1. BaH4O2Br2 in C2/c, v(H)⁰ center (site 2 of 2), 36-atom supercell, referenced to the pure elements: r2SCAN+D3(BJ) defect formation energy 2.7 eV
2. Ba3NaSbO6 in R-3c, v(Ba)⁰ center, 44-atom supercell, referenced to the pure elements: PET-OMat-S+D3(BJ) (machine-learned potential) defect formation energy 8.0 eV
3. Al3In2As5 in Cm, Al(As)⁰ center (site 3 of 5), 30-atom supercell, referenced to the pure elements: r²SCAN defect formation energy 3.7 eV
4. CoFe2Mn in P-6m2: PBEsol lattice constant a 2.440 angstrom, unit cell dimension c 7.764 angstrom, mass density 9.358 g/cm³, mean nearest-neighbor separation 2.388 angstrom, shortest interatomic distance d_min 2.378 angstrom
5. AlIrRuZr in F-43m, v(Al)⁰ center, 32-atom supercell, referenced to the pure elements: SevenNet-l3i5 (machine-learned potential) defect formation energy 2.7 eV
6. In5Ag, (010)-oriented film, thickness ≈ 13 Å, Pb substituted for the outermost In: MS0 (remark: doubtful) density of electronic states g(E) within roughly 0.2 eV on either side of the Fermi level 0.438 states/eV per atom
7. L12 Pd3Fe: r²SCAN (remark: doubtful: the average over energy may be far from the value at the Fermi level itself, and can even change the other way) density of electronic states g(E) within roughly 0.4 eV on either side of the Fermi level 0.737 states/eV per atom, spin polarization around the Fermi energy -47.98 %
8. Pb2CdSe3 in P-3m1: r²SCAN reciprocal of the direction-averaged inverse hole effective mass 0.385 m_0
9. Al2Mo3C in P4132, Hg(Al) center, on 1 of 8 sublattice sites: LDA density of electronic states g(E) within roughly 0.4 eV on either side of the Fermi level 0.639 states/eV per atom
10. CoRh2, (0001)-oriented film, ~13 Å slab cut parallel to {111} of the cubic parent structure, with Ag occupying the outermost Rh sites: HSE12s density of electronic states g(E) within roughly 0.2 eV on either side of the Fermi level 0.379 states/eV per atom, spin polarization around the Fermi energy -19.27 %, largest local magnetic moment (spin contribution) 2.400 μ_B
11. Mo4Nb(100) surface in I4/m, film thickness 10.6 Å: LDA workfunction 4.5 eV
12. Ge4Se5O3 in P1: PBEsol average volume per atom 23 Å³/atom
13. nadorite (PbSbO2Cl): PBEsol compression modulus 58 GPa
14. VWS3Te in P3m1, P(S) center (site 5 of 6), on 1 of 18 sublattice sites: HSE06+D3(BJ) (remark: doubtful: the run may have ended in a false, metastable or unconverged electronic or spin state) net spin magnetization integrated over the cell 3.041 μ_B
15. GaIn2PSb2 in P3m1, Ga(P)⁰ center, 24-atom supercell, referenced to the pure elements: r2SCAN+D3(BJ) defect formation energy 1.6 eV
16. FeCoSi in P-62m, neutral Fe-on-Co antisite, 27-atom cell: MS-PBEl density of electronic states g(E) within roughly 0.4 eV on either side of the Fermi level 0.478 states/eV per atom, spin polarization around the Fermi energy -47.05 %, net spin magnetization integrated over the cell 27.95 μ_B, largest local magnetic moment (spin contribution) 2.458 μ_B
17. CuPd3Fe(001) surface in Cmcm, film thickness 7.7 Å: HSE06 total magnetic moment per atom 0.8 μB per atom
18. InNbHf(110) surface in I4mm, film thickness 22.6 Å: PBEsol surface formation energy 1.8 J/m2
19. In4Pd5Hf in P4/mmm, v(In)⁰ center (next to 6 In and 8 Pd), 40-atom supercell, referenced to the pure elements: PBEsol defect formation energy 1.7 eV
20. wurtzite magnesium sulfide(11-20) surface, film thickness 18.1 Å: LDA calculated E_g 3.2 eV
21. Pt6MnMg5 in Immm, v(Pt)⁰ center (next to 7 Mg, 1 Mn and 4 Pt), 24-atom supercell, referenced to the pure elements: PBEsol defect formation energy 2.0 eV
22. LaAuZn2In in I-4m2, (100) surface, 6.5 Å film: r²SCAN mean nearest-neighbor separation 2.673 angstrom, film thickness t from the outermost nuclear positions 4.496 angstrom, shortest interatomic distance d_min 2.356 angstrom
23. Ag2VAsO6 in P-1, Ge substituting for As, 1 in 4: PBEsol (remark: doubtful: the moment doesn't fit the electron count, so bands are partly filled on this k-mesh) net spin magnetization integrated over the cell 0.570 μ_B, largest local magnetic moment (spin contribution) 0.081 μ_B
24. Hg3MgSe2Te2 in Cmm2, Hg(Mg)⁰ center, 32 atoms/cell: MS-PBEl calculated ε(lowest unoccupied) − ε(highest occupied) 0.017 eV
25. Ga2Au5Ge2 in C2/m: HSE06 density of electronic states g(E) within roughly 0.2 eV on either side of the Fermi level 0.324 states/eV per atom
26. Nb2CuCS2 in P3m1, (11-20) surface, 8.3 Å film: SevenNet-0 (machine-learned potential) surface formation energy 0.9 J/m2
27. Ag2HgGeS2Te2 in Fmm2, neutral Hg vacancy, 32-atom cell: r²SCAN average outward movement of the atoms coordinating the defect site -0.147 angstrom, largest host-atom relaxation distance 0.456 angstrom
28. Al2Ga5As4Sb3 in Cm, Te(As) center (site 4 of 4), on 1 of 12 sublattice sites: HSE06 (remark: doubtful) substitutional energy 1.0 eV
29. TiLiCsF6 in P312: PBEsol average volume per atom 17 Å³/atom [experiment: TiLiCsF6 (Pbcn): volume = 15.73 Å³/atom (295 K, diffraction)]
30. H2MnAsO5 in C2/c, v(As)⁰ center, 36 atoms/cell: LDA (remark: not the ground state) net spin magnetization integrated over the cell 11 μ_B, largest local magnetic moment (spin contribution) 2.864 μ_B
31. Rh2TaMg(110) surface in P4/mmm, film thickness 10.7 Å: HSE06 (remark: doubtful: it includes the strain energy of another functional's geometry) surface formation energy 1.9 J/m2
32. Pd5Ag3Pt2Nb2 in Cm: HSE06 density of electronic states g(E) within roughly 0.4 eV on either side of the Fermi level 0.334 states/eV per atom, NbPtPd4–NbPtAg4 mixing energy (Cmmm endmembers as reference) -53.21 meV atom⁻¹